Compound, Symmetry, System, Functional, Result, experimental value
GaNiZr4, "I422, No. 97", -, r2SCAN meta-GGA, formation energy per atom -0.39 eV atom⁻¹, -
In3Pd2Mg, "P6/mmm, No. 191", -, PET-OMat-S (machine-learned potential), C11 62.30 GPa; C12 74.18 GPa; C13 61.88 GPa; C33 155.7 GPa; C44 29.57 GPa, -
Zn2Mg3O5, "C2/m, No. 12", "+1.5% (010) biaxial strain, out-of-plane dimension fixed", HSE06 hybrid DFT, lowest ω_opt(Γ) (< 0 if imaginary) 131.5 cm^-1, -
Sr2Sn, Fm-3m, -, WC, volume 41.5 Å³ per atom, Sr2Sn (Pnma): volume 37.95 Å³/atom (diffraction)